Simulation summary

With HSE06@PBE, we obtain for beta-quartz SiO2 (+1.2% uniaxial strain along [1-100]) a theoretical minimum direct energy gap of 7.581 eV. Measurements on unstrained SiO2 (P42/mnm) find an optical gap of 8.75 eV (single crystal, 290 K, optical absorption threshold).
With HSE06@PBE, we obtain for B3 ZnO a theoretical minimum direct energy gap of 2.439 eV. When it is measured, the band gap is 3.27 eV (zinc blende).
With HSE06@PBE, we obtain for HfZr3O8 [P-4m2] a theoretical minimum direct energy gap of 6.142 eV.
Calculations on CoZnSiO4 [Imma] (-2% biaxial strain in the (100) plane) with PBEsol yield a theoretical minimum direct energy gap of 0.740 eV.
Calculations on 2H-Si with GLLB-SC yield a theoretical minimum direct energy gap of 1.571 eV. As measured, Si (Fd-3m) has a smallest direct gap of 3.37 eV (298 K).
With PBE, we obtain for KLiTa2O6 [R3] a theoretical minimum direct energy gap of 2.701 eV.
Calculations on MgSiO3 [R32] with HSE06@PBE yield a theoretical minimum direct energy gap of 7.019 eV. Experimentally, MgSiO3 (enstatite, Pbca) has a band gap of 8.8 eV (300 K, normal-incidence specular reflectance).
With PBEsol, we obtain for PbMgSe2 [P3m1] a theoretical minimum direct energy gap of 1.632 eV.